Computed values

Task: estimate the DFT-r2SCAN result for rhombohedral Sr12AgPt3 (No. 148).
Answer: density 4.107 g/cm³, mean distance to the nearest neighbour 3.016 Å, lattice constant a 7.517 Å, lattice constant c 43.25 Å, mean distance from Pt to its 6 nearest neighbours 3.014 Å and mean distance from Ag to its 6 nearest neighbours 3.182 Å

Task: estimate the DFT-r2SCAN result for orthorhombic CuAg5ZnO8 (No. 71).
Answer: density 5.904 g/cm³, mean distance to the nearest neighbour 2.002 Å, lattice constant a 6.598 Å, lattice constant b 6.993 Å, lattice constant c 9.707 Å and mean distance from Cu to its 4 nearest neighbours 1.863 Å

Q: What does DFT-r2SCAN give for orthorhombic La8Au6LiCu (No. 42)?
A: The density is 8.919 g/cm³, the mean distance to the nearest neighbour is 3.080 Å, the lattice constant a is 7.953 Å, the lattice constant b is 9.626 Å, the lattice constant c is 22.99 Å and the mean distance from Cu to its 9 nearest neighbours is 3.147 Å.

Task: estimate the DFT-PBEsol result for La2Al4Sn3Si (Amm2).
Answer: density 5.546 g/cm³, mean distance to the nearest neighbour 2.755 Å, lattice constant a 6.152 Å, lattice constant b 6.244 Å, lattice constant c 12.00 Å and mean distance from Si to its 5 nearest neighbours 2.571 Å

Q: What does DFT-r2SCAN give for WTa6 (C2/m)?
A: The density is 16.98 g/cm³, the mean distance to the nearest neighbour is 2.817 Å, the lattice constant a is 18.86 Å, the lattice constant b is 4.632 Å, the lattice constant c is 2.858 Å and the β of the conventional cell is 95.94 °.

Task: estimate the DFT-HSE06 result for monoclinic Cs2ZnSnTeSe3 (No. 8).
Answer: density 4.833 g/cm³, mean distance to the nearest neighbour 2.820 Å, lattice constant a 7.078 Å, lattice constant b 12.83 Å, lattice constant c 7.084 Å and β of the conventional cell 119.5 °

Task: estimate the DFT-r2SCAN result for triclinic Pd4AlGaS6 (No. 1).
Answer: density 5.146 g/cm³, mean distance to the nearest neighbour 2.265 Å, lattice constant a 6.453 Å, lattice constant b 6.515 Å, lattice constant c 6.639 Å and mean distance from Ga to its 4 nearest neighbours 2.313 Å

Task: estimate the DFT-r2SCAN result for monoclinic In3GaSb2Bi2 (No. 5).
Answer: density 6.352 g/cm³, mean distance to the nearest neighbour 2.762 Å, lattice constant a 14.62 Å, lattice constant b 6.557 Å, lattice constant c 6.555 Å and β of the conventional cell 116.5 °

Task: estimate the r2SCAN+D3(BJ) result for monoclinic ZrSn3S8 (No. 8).
Answer: density 4.224 g/cm³, mean distance to the nearest neighbour 2.561 Å, lattice constant a 24.54 Å, lattice constant b 3.656 Å, lattice constant c 6.371 Å and β of the conventional cell 104.5 °

Task: estimate the DFT-r2SCAN result for monoclinic TiV2Nb2Cr2 (No. 12).
Answer: density 7.157 g/cm³, mean distance to the nearest neighbour 2.542 Å, lattice constant a 9.721 Å, lattice constant b 3.029 Å, lattice constant c 7.064 Å and β of the conventional cell 101.3 °

Task: estimate the DFT-PBEsol result for Zn2Sn2PBi3 (C2).
Answer: density 6.953 g/cm³, mean distance to the nearest neighbour 2.537 Å, lattice constant a 13.93 Å, lattice constant b 6.289 Å, lattice constant c 6.201 Å and β of the conventional cell 115.6 °

Task: estimate the DFT-HSE06 result for orthorhombic In3GaSc2P6 (No. 21).
Answer: density 3.834 g/cm³, mean distance to the nearest neighbour 2.485 Å, lattice constant a 5.858 Å, lattice constant b 17.71 Å, lattice constant c 5.761 Å and mean distance from Sc to its 4 nearest neighbours 2.556 Å

Task: estimate the DFT-r2SCAN result for tetragonal TiNb2Mo5 (No. 139).
Answer: density 9.168 g/cm³, mean distance to the nearest neighbour 2.758 Å, lattice constant a 6.369 Å, lattice constant c 6.370 Å, mean distance from Ti to its 8 nearest neighbours 2.758 Å and mean distance from Nb to its 8 nearest neighbours 2.758 Å

Q: What does DFT-PBEsol give for Ni10Au2InCo3 (Pmmm)?
A: The density is 11.13 g/cm³, the mean distance to the nearest neighbour is 2.493 Å, the lattice constant a is 5.136 Å, the lattice constant b is 5.221 Å, the lattice constant c is 7.078 Å and the mean distance from In to its 12 nearest neighbours is 2.622 Å.

Task: estimate the DFT-r2SCAN result for orthorhombic Mg2NiS2O2 (No. 65).
Answer: density 3.662 g/cm³, mean distance to the nearest neighbour 2.030 Å, lattice constant a 7.139 Å, lattice constant b 8.029 Å, lattice constant c 3.219 Å and mean distance from O to its 4 nearest neighbours 1.989 Å

Q: What does DFT-HSE06 give for hexagonal BaAlGaO4 (No. 173)?
A: The density is 4.579 g/cm³, the mean distance to the nearest neighbour is 1.919 Å, the lattice constant a is 5.266 Å, the lattice constant c is 9.000 Å, the mean distance from Al to its 4 nearest neighbours is 1.749 Å and the mean distance from Ga to its 4 nearest neighbours is 1.829 Å.

Q: What does r2SCAN+rVV10 give for monoclinic Zr2SnWS6Se2 (No. 8)?
A: The density is 5.071 g/cm³, the mean distance to the nearest neighbour is 2.493 Å, the lattice constant a is 11.80 Å, the lattice constant b is 7.386 Å, the lattice constant c is 8.539 Å and the β of the conventional cell is 132.7 °.

Task: estimate the DFT-r2SCAN result for Ta4NbW5 (Cmmm).
Answer: density 17.18 g/cm³, mean distance to the nearest neighbour 2.775 Å, lattice constant a 4.550 Å, lattice constant b 16.22 Å, lattice constant c 4.547 Å and mean distance from W to its 8 nearest neighbours 2.780 Å

When V3Pt (Pm-3n) is measured, a = 4.814 Å (diffraction).
Task: estimate the DFT-r2SCAN result for Cr3Si-type V3Pt.
Answer: density 10.56 g/cm³, mean distance to the nearest neighbour 2.462 Å, lattice constant a 4.783 Å and mean distance from V to its 14 nearest neighbours 2.779 Å

Task: estimate the DFT-r2SCAN result for orthorhombic In3AlAs4 (No. 38).
Answer: density 5.167 g/cm³, mean distance to the nearest neighbour 2.549 Å, lattice constant a 4.245 Å, lattice constant b 8.487 Å, lattice constant c 11.97 Å and mean distance from As to its 4 nearest neighbours 2.598 Å

Q: What does DFT-HSE06 give for monoclinic SrLu2F8 (No. 12)?
A: The density is 6.826 g/cm³, the mean distance to the nearest neighbour is 2.262 Å, the lattice constant a is 6.852 Å, the lattice constant b is 10.18 Å, the lattice constant c is 4.189 Å and the β of the conventional cell is 101.1 °.

Q: What does rev-vdW-DF2 give for monoclinic Nb2SnReSe8 (No. 8)?
A: The density is 6.885 g/cm³, the mean distance to the nearest neighbour is 2.585 Å, the lattice constant a is 12.84 Å, the lattice constant b is 3.428 Å, the lattice constant c is 12.51 Å and the β of the conventional cell is 100.5 °.

Task: estimate the r2SCAN+D3(BJ) result for triclinic Ni2Nb4S8Te3Se (No. 1).
Answer: density 5.335 g/cm³, mean distance to the nearest neighbour 2.374 Å, lattice constant a 6.537 Å, lattice constant b 6.685 Å, lattice constant c 9.258 Å and mean distance from Se to its 3 nearest neighbours 2.523 Å

Task: estimate the DFT-r2SCAN result for orthorhombic Mg2NiCoSb2 (No. 72).
Answer: density 6.195 g/cm³, mean distance to the nearest neighbour 2.638 Å, lattice constant a 5.935 Å, lattice constant b 12.31 Å, lattice constant c 6.012 Å and mean distance from Ni to its 12 nearest neighbours 2.774 Å

Task: estimate the DFT-r2SCAN result for trigonal HfZrN2 (No. 150).
Answer: density 9.572 g/cm³, mean distance to the nearest neighbour 2.204 Å, lattice constant a 5.428 Å, lattice constant c 6.073 Å, mean distance from Zr to its 3 nearest neighbours 2.235 Å and mean distance from Hf to its 3 nearest neighbours 2.203 Å

Task: estimate the DFT-PBEsol result for monoclinic Zn2Hg2S3Se (No. 6).
Answer: density 6.454 g/cm³, mean distance to the nearest neighbour 2.390 Å, lattice constant a 5.671 Å, lattice constant b 3.973 Å, lattice constant c 8.076 Å and β of the conventional cell 90.10 °

Task: estimate the DFT-r2SCAN result for monoclinic Sb6Te3Se (No. 6).
Answer: density 6.305 g/cm³, mean distance to the nearest neighbour 2.938 Å, lattice constant a 7.386 Å, lattice constant b 4.241 Å, lattice constant c 10.55 Å and β of the conventional cell 108.1 °

Task: estimate the DFT-r2SCAN result for monoclinic YScC3N6 (No. 8).
Answer: density 3.229 g/cm³, mean distance to the nearest neighbour 1.412 Å, lattice constant a 13.93 Å, lattice constant b 3.661 Å, lattice constant c 5.146 Å and β of the conventional cell 95.62 °

Task: estimate the DFT-HSE06 result for tetragonal CaCu2O2 (No. 141).
Answer: density 4.950 g/cm³, mean distance to the nearest neighbour 1.936 Å, lattice constant a 5.300 Å, lattice constant c 9.515 Å and mean distance from Ca to its 6 nearest neighbours 2.526 Å

Task: estimate the DFT-r2SCAN result for tetragonal Cu5Ag4 (No. 139).
Answer: density 9.788 g/cm³, mean distance to the nearest neighbour 2.585 Å, lattice constant a 8.105 Å, lattice constant c 3.870 Å and mean distance from Cu to its 12 nearest neighbours 2.685 Å

Task: estimate the DFT-r2SCAN result for orthorhombic Ga2In2B2AsSb5 (No. 25).
Answer: density 5.780 g/cm³, mean distance to the nearest neighbour 2.424 Å, lattice constant a 4.130 Å, lattice constant b 12.42 Å, lattice constant c 6.017 Å and mean distance from B to its 4 nearest neighbours 2.363 Å

Q: What does DFT-PBEsol give for monoclinic Gd2Bi2S3O3 (No. 8)?
A: The density is 6.657 g/cm³, the mean distance to the nearest neighbour is 2.324 Å, the lattice constant a is 8.266 Å, the lattice constant b is 9.387 Å, the lattice constant c is 5.646 Å and the β of the conventional cell is 93.31 °.